{"compound": "β-tridymite SiO2", "space_group": "P63/mmc", "system": "at 2 GPa", "method": "DFT-LDA", "calculated smallest direct gap [eV]": 5.385, "experiment": "SiO2 (P42/mnm) at ambient pressure: optical gap 8.75 eV (single crystal, 290 K, optical absorption threshold)"}
{"compound": "InTlS₂-III", "space_group": "P6₃/mmc, no. 194", "method": "LAK", "calculated smallest direct gap [eV]": 2.052, "experiment": "InTlS2 (monoclinic layered, C2/c): smallest direct gap 2.28 eV (300 K, optical measurements)"}
{"compound": "MgPbO2", "system": "sheet, +3% biaxial strain in its plane", "method": "PBE0@PBE", "calculated smallest direct gap [eV]": 5.065}
{"compound": "AlBN2", "space_group": "P-62m", "method": "HSE06@PBE", "calculated smallest direct gap [eV]": 4.043}